## Ca2Y2AgAuSe2Te4 (space group Amm2)
GGA-PBEsol results
lowest zone-center optical phonon frequency (negative if imaginary): 27.41 cm⁻¹

## AlFe₂Si (space group P4/mmm, tetragonal), -1.2% biaxial strain in the (100) plane
LDA results
lowest zone-center optical phonon frequency (negative if imaginary): 226.4 cm⁻¹

## gallium monosulfide (space group R3̄m, rhombohedral), -0.5% uniaxial strain along [0001]
r2SCAN+D3(BJ) results
lowest zone-center optical phonon frequency (negative if imaginary): 83.25 cm⁻¹
direction-averaged lattice contribution to the thermal conductivity at 300 K: 23.01 W m-1 K-1
phonon thermal conductivity perpendicular to the c-axis at 300 K: 33.06 W m-1 K-1
c-axis κ_lat at 300 K: 2.926 W m-1 K-1
Tr(κL)/3 at 300 K with zero isotopic mass variance: 24.26 W m-1 K-1
observed: unstrained GaS (P63/mmc): thermal conductivity 10 W/(m K) (single crystal, in the basal plane, 295 K, steady-state heat flow)

## Cd₂Te₅Zn₃ (space group I4̄m2, tetragonal)
GGA-PBEsol results
lowest zone-center optical phonon frequency (negative if imaginary): 32.00 cm⁻¹

## InTaO4 (space group Cmmm), +1.5% shear strain between [010] and [100]
r²SCAN results
lowest zone-center optical phonon frequency (negative if imaginary): 10.41 cm⁻¹
orientationally averaged electronic relative permittivity εr,∞: 4.580
zero-frequency electronic refractive index (directional average): 2.140

## Ge₂O₈TaY (space group I4̄m2, tetragonal)
r²SCAN results
lowest zone-center optical phonon frequency (negative if imaginary): 90.50 cm⁻¹
direction-averaged lattice contribution to the thermal conductivity at 300 K: 9.765 W m-1 K-1
phonon thermal conductivity perpendicular to the c-axis at 300 K: 9.194 W m-1 K-1
c-axis κ_lat at 300 K: 10.91 W m-1 K-1
Tr(κL)/3 at 300 K with zero isotopic mass variance: 9.808 W m-1 K-1

## chalcopyrite silver gallium ditelluride, -2.25% uniaxial strain along [110]
r²SCAN results
lowest zone-center optical phonon frequency (negative if imaginary): 29.78 cm⁻¹

## Al₅N₃O₃ (space group Pmm2, orthorhombic)
HSE results
lowest zone-center optical phonon frequency (negative if imaginary): 117.4 cm⁻¹